Simulation summary

According to DFT-r2SCAN, LiPd2ScTe2 (P-4m2) has a rigidity modulus of 31 GPa and a modulus of elasticity in tension of 81 GPa. According to DFT-r2SCAN, Ba3Lu2O5S (P4/mmm) has a rigidity modulus of 27 GPa and a modulus of elasticity in tension of 73 GPa. According to r2SCAN+rVV10, LiTe (P4₂/mnm) (spin-restricted) has a rigidity modulus of 9 GPa and a modulus of elasticity in tension of 23 GPa. According to DFT-PBE, RbTaN2 (R-3m) has a rigidity modulus of 85 GPa and a modulus of elasticity in tension of 207 GPa. At the r2SCAN+rVV10 level, Re₃SiAs₆ (R3̄m) shows a rigidity modulus of 127 GPa and a modulus of elasticity in tension of 310 GPa. At the DFT-r2SCAN level, tantalum monoarsenide (TaAs) (I4₁md) shows a rigidity modulus of 104 GPa and a modulus of elasticity in tension of 264 GPa. At the DFT-r2SCAN level, Na₅Au₄O₈F (C2/m) shows a rigidity modulus of 33 GPa and a modulus of elasticity in tension of 85 GPa. At the DFT-r2SCAN level, MoReN (P6₃mc) shows a rigidity modulus of 208 GPa and a modulus of elasticity in tension of 527 GPa. At the DFT-r2SCAN level, GdFePO (P4/nmm) shows a rigidity modulus of 54 GPa and a modulus of elasticity in tension of 136 GPa. According to DFT-PBE, Sc₂ZrO₄S (P6₃/mmc) has a rigidity modulus of 75 GPa and a modulus of elasticity in tension of 194 GPa. According to DFT-r2SCAN, MnRhPtZn (P4mm) has a rigidity modulus of 58 GPa and a modulus of elasticity in tension of 158 GPa. According to DFT-PBE, CrSi2 (Fddd) has a rigidity modulus of 135 GPa and a modulus of elasticity in tension of 330 GPa. When CrSi2 (P6222) is measured, the shear modulus is 147 GPa and the Young's modulus is 354.6 GPa (single crystal). According to DFT-r2SCAN, EuRhGa3 (Cmcm) has a rigidity modulus of 41.6 GPa and a modulus of elasticity in tension of 108 GPa. At the r2SCAN+U level, Al₂UO₆ (P3̄1m) shows a rigidity modulus of 109 GPa and a modulus of elasticity in tension of 281 GPa. At the r2SCAN+rVV10 level, RbAu2SbP2 (C2/c) shows a rigidity modulus of 14.3 GPa and a modulus of elasticity in tension of 38.3 GPa. According to r2SCAN+rVV10, Nd4C6H3 (I-43d) has a rigidity modulus of 62 GPa and a modulus of elasticity in tension of 157 GPa.